Calculated properties

Al1 Ga2 Pd2 [P-3m1] by DFT (r2SCAN) => energy of formation -0.64 eV per atom
AgFeO2 [I-42d] by r2SCAN+rVV10 => volume 13.5 Å³ per atom [expt.: AgFeO2 (R-3m): volume 12.39 Å³/atom (diffraction)]
Hf3 Mg1 N4 [Pm-3m] by DFT (PBEsol) => bulk modulus 266 GPa
Zr2Co [I4/mmm] by DFT (PBEsol) (remark: without LO-TO splitting) => top optical phonon 227 cm⁻¹
Zn3Ag [P-6m2] by HISS (remark: doubtful) => density of states within about 0.2 eV of the Fermi level 0.161 states/eV per atom, mean Fermi velocity 12.44 10⁵ m/s
Mg1 N2 Zn2 [P-3m1], (0001) plane strained biaxially by +2%, remaining dimensions unchanged by PET-OMat-S+D3(BJ) (machine-learned potential) => energy relative to the unstrained cell 9.359 meV/atom, mean in-plane stress, positive in tension 6.655 GPa
Sc3GaAlN5 [R3m] by DFT (r2SCAN) => hole mass (harmonic mean over directions) 0.763 m_e
Al9 Mo2 Nb1 [Fmmm] by hybrid DFT (HSE06) (remark: doubtful: the cell and its end members may not have kept one structure) => energy of mixing from NbAl3 and MoAl3 in the I4/mmm structure -8.180 meV/atom
Br1 H2 La1 [R-3m] by rVV10 => bulk modulus 36 GPa
In1 La1 Si2 [P-3m1] by hybrid DFT (HSE06) => volume 23.6 Å³ per atom
Cl6 Cs1 In1 K2 [R3] by r2SCAN+rVV10+SOC => theoretical smallest direct gap 4.561 eV
Ag2 Ba1 Ga2 Sr1 [P-3m1] by DFT (PBEsol) => elastic constant C33 39.20 GPa, elastic constant C44 12.96 GPa, Drude plasma energy (mean over directions) 4.428 eV, Drude plasma energy (in the basal plane) 4.941 eV, resistivity times mean free path, ρλ (mean over directions) 13.45 10⁻¹⁶ Ω m², resistivity times mean free path, ρλ (in the basal plane) 11.46 10⁻¹⁶ Ω m²
Pd2Ni4ZnCd5 [I4/mmm], at 6 GPa by rev-vdW-DF2 => density of states within about 0.4 eV of the Fermi level 0.406 states/eV per atom
As2 Ca1 Mn2 [P-3m1] by PBEsol+DMFT (remark: not the ground state) => largest lasting moment of a d shell in the paramagnet 4.056 μB, largest instantaneous moment of a d shell 4.135 μB
Pd1 Pt6 Ti1 [P4/mmm] by PET-OMAD-S (machine-learned potential) => lowest optical phonon at the zone centre (negative if imaginary) 88.91 cm⁻¹
HfN (hafnium nitride) [P6_3/mmc], same cell size and shape as NbN by DFT (r2SCAN) => mean distance to the nearest neighbour 2.210 Å, mean distance from the Hf site to its 6 nearest neighbours 2.210 Å